S5 Se1 Sn3 [#156] was studied in LDA (remark: doubtful: it includes the strain energy of another functional's geometry), where its formation energy equals -0.48 eV per atom.
Ge1 N4 Si1 Sn1 [#11] (-1% biaxial strain in the (001) plane) was studied in MACE-MPA-0+D3(BJ) (machine-learned potential), where its volume equals 13.0 Å³ per atom.
As2 B1 Sc1 [#8] was studied in GGA-PBE, where its formation energy equals -0.40 eV per atom.
A nanosheet of Mo3 S5 Te1 (+2% biaxial strain in its plane) was studied in GGA-PBEsol (remark: doubtful), where its electron affinity equals 3.91 eV.
fcc Cu was studied in PW91, where its density of states within about 0.2 eV of the Fermi level equals 0.295 states/eV per atom and its mean Fermi velocity equals 11.00 10⁵ m/s.
Within GGA-PBEsol, the hafnium niobium titanium oxide HfNbTi2O8 [#8] (+1.5% biaxial strain in the (001) plane) is found to have a volume of 13.2 Å³ per atom.
Within PW91, the hafnium vanadium nitride HfVN2 [#187] is found to have a density of states within about 0.2 eV of the Fermi level of 0.464 states/eV per atom.
the copper oxide CuO [#131] (+1.5% biaxial strain in the (001) plane) was studied in GGA-PBE (remark: doubtful), where its strain normal to the (001) plane equals -0.958 %.
Ge1 Si1 [#186] (started as P63mc) was studied in GGA-PBE, where its formation energy equals 0.04 eV per atom.
Within PET-OMAD-S (machine-learned potential), B1 Cu1 Ga1 Te4 [#82] is found to have a shear modulus (Hill average) of 18.13 GPa, a Young's modulus (Hill average) of 47.69 GPa, an elastic constant C11 of 70.06 GPa, an elastic constant C12 of 45.39 GPa, an elastic constant C13 of 31.51 GPa and an elastic constant C33 of 47.07 GPa.
Within PET-MAD-S 1.6 (machine-learned potential), Cl1 N1 Na2 [#187] is found to have a formation energy of -1.01 eV per atom.
the copper aluminum titanium oxide CuAlTi2O6 [#146] (-0.75% biaxial strain in the (0001) plane) was studied in r²SCAN, where its energy relative to the unstrained cell equals 1.544 meV/atom and its mean in-plane stress, positive in tension equals -3.453 GPa.
Se1 Te2 Zn3 [#119] was studied in r2SCAN+rVV10+SOC, where its bulk modulus equals 57 GPa.
K2Li8TaNbO10 [P1] was studied in r²SCAN (remark: doubtful: it includes the strain energy of another functional's geometry), where its formation energy equals -2.45 eV per atom.
Within r²SCAN, Ba2ScNbO6 [P4/mmm] (+1% uniaxial strain along [110]) is found to have a volume of 14.1 Å³ per atom.
beta-Ge3N4 [P63/m] was studied in TPSS (remark: doubtful: it includes the strain energy of another functional's geometry), where its energy relative to the P31c structure equals 4.27 meV/atom.
Within PBEsol+D3, a nanosheet of As2 S3 (-2% uniaxial strain in its plane, at right angles to a shortest lattice vector) is found to have an electron affinity of 3.66 eV.
Within PBE0@PBE, SiC [P3m1] (+1.5% biaxial strain in the (0001) plane) is found to have a calculated band gap of 3.24 eV. As measured, unstrained SiC (α, P63mc) has a band gap of 3.0 eV (300 K).
trigonal Cs3Bi2Br9 (+4.5% uniaxial strain along [1-100]) was studied in GGA-PBEsol, where its lattice constant a equals 8.162 Å, its lattice constant c equals 9.681 Å, its density equals 4.696 g/cm³, its mean distance to the nearest neighbour equals 3.022 Å, its shortest distance from Cs to its first shell of neighbours equals 3.824 Å and its mean transverse strain equals -1.150 %. Measurements on unstrained Cs3Bi2Br9 (P-3m1) find a = 7.98, c = 9.87 Å (powder X-ray diffraction) and a density of 4.65 g/cm³.
Pb5 S1 Te4 [#139] was studied in revPBE, where its calculated smallest direct gap equals 0.583 eV.
B2 NiMn [Pm-3m] was studied in r²SCAN, where its magnetic moment equals 2.33 μB per atom.
Within HSE, KCrP2O7 [C2] (on the lattice of KCrAs2O7) is found to have a calculated band gap of 4.49 eV.
Within PBE+D3(BJ), Cu2WS4 [P-42m] (-1.5% biaxial strain in the (001) plane) is found to have a lattice constant a of 5.299 Å, a lattice constant c of 5.110 Å, a density of 5.083 g/cm³, a mean distance to the nearest neighbour of 2.256 Å, a shortest distance from W to its first shell of neighbours of 2.242 Å and a longest distance from W to its first shell of neighbours of 2.242 Å. Experimentally, unstrained Cu2WS4 (P-42m) has a = 5.415, c = 5.255 Å (powder XRD).
Within GGA-PBEsol, the yttrium aluminum gallium nitride YAl2GaN4 [#139] is found to have an electron effective mass of 0.22 electron masses.
Within GGA-PBEsol, GaAl2As3 [P3m1] (on the lattice of GaAl2P3) is found to have a mean distance to the nearest neighbour of 2.364 Å and a mean distance from the As site to its 4 nearest neighbours of 2.365 Å.
Within revPBE, the Ir-Cu compound IrCu [#166] (on the lattice of CoCu) is found to have a density of states within about 0.2 eV of the Fermi level of 1.024 states/eV per atom and a mean Fermi velocity of 3.897 10⁵ m/s.
As2 Ga1 In2 N1 [#156] was studied in PET-MAD-S 1.6 (machine-learned potential) (remark: doubtful: the cell is unstable against strain in DFT), where its elastic constant C11 equals 46.80 GPa, its elastic constant C12 equals 107.1 GPa, its elastic constant C13 equals 44.10 GPa, its elastic constant C33 equals 157.7 GPa and its elastic constant C44 equals 25.86 GPa.
Within PBE+D3(BJ), NbWMo2S8 [P3m1] (-1% biaxial strain in the (0001) plane) is found to have a calculated band gap of 0.00 eV.
Within SevenNet-l3i5 (machine-learned potential), Mg4TeSeS2 [Cm] (remark: without LO-TO splitting) is found to have a highest zone-center phonon of 321 cm⁻¹.
AgCu2Al2 [R3m] was studied in GGA-PBE, where its lattice constant a equals 2.828 Å, its lattice constant c equals 31.84 Å, its density equals 6.526 g/cm³ and its mean distance to the nearest neighbour equals 2.628 Å.
Within MEAM (force field), L12 NiPt3 [Pm-3m] (-2.4% biaxial strain in the (110) plane) is found to have a volume of 13.8 Å³ per atom.
Ge4 S3 Se5 [#5] (+2% biaxial strain in the (001) plane, other dimensions held) was studied in GGA-PBE, where its hole mass (harmonic mean over directions) equals 1.707 m_e, its energy relative to the unstrained cell equals 2.970 meV/atom and its mean in-plane stress, positive in tension equals 0.827 GPa.